Compound & Space group & Functional & Elastic constant C33 [GPa] & Elastic constant C44 [GPa] & Elastic constant C66 [GPa] & experiment \\
\hline
2H-MoSe2 & P6_3/mmc, No. 194 & BEEF-vdW & 14.3 & 4.6 & 58.3 & C33 54.9 GPa (femtosecond pump-probe), C44 18.8 GPa (single crystal, micro-Brillouin light scattering), C66 71 GPa (single crystal, micro-Brillouin light scattering) \\
GeO4Zr & I4_1/a, No. 88 & B3LYP & 290 & 75.9 & 115 & - \\
α-Sc & - & AM05 & 106 & 31.7 & 33.7 & C33 107 GPa (single crystal), C44 27.7 GPa (single crystal), C66 29.8 GPa (hcp, 300 K) \\
rock-salt IK & - & SCAN & 32.0 & 3.9 & 3.9 & C44 3.7 GPa (295 K) \\